{"compound": "AuP2Y", "space_group": "I-4m2, No. 119", "method": "HSE06 hybrid DFT", "volume [Å^3/atom]": 20}
{"compound": "Ag2AuCl6Cs3", "space_group": "C2/m, No. 12", "method": "HSE06 hybrid DFT", "volume [Å^3/atom]": 50}
{"compound": "As2GaIn2Sb", "space_group": "P3m1, No. 156", "system": "uniaxial [0001] strain of -0.8%", "method": "PET-MAD-S 1.6 (machine-learned potential)", "volume [Å^3/atom]": 29}
{"compound": "KO4Rb2Tc", "space_group": "I-4, No. 82", "system": "10 GPa", "method": "r2SCAN+D3(BJ)-ATM", "volume [Å^3/atom]": 16}
{"compound": "In3SbSe2", "space_group": "Immm, No. 71", "system": "0.5 GPa", "method": "DFT-LDA", "volume [Å^3/atom]": 25}
{"compound": "AgCaMgSi2", "space_group": "I-4m2, No. 119", "method": "DFT-LDA", "volume [Å^3/atom]": 19}
{"compound": "anti-ReO3 copper nitride", "system": "under biaxial strain of +2.25% in the (001) plane", "method": "LAK", "volume [Å^3/atom]": 15, "observed": "unstrained Cu3N (Pm-3m): volume = 13.87 Å³/atom (diffraction)"}
{"compound": "Ba2CoFeMn2P4", "space_group": "C222, No. 21", "system": "6 GPa", "method": "HSEsol+SOC", "volume [Å^3/atom]": 16}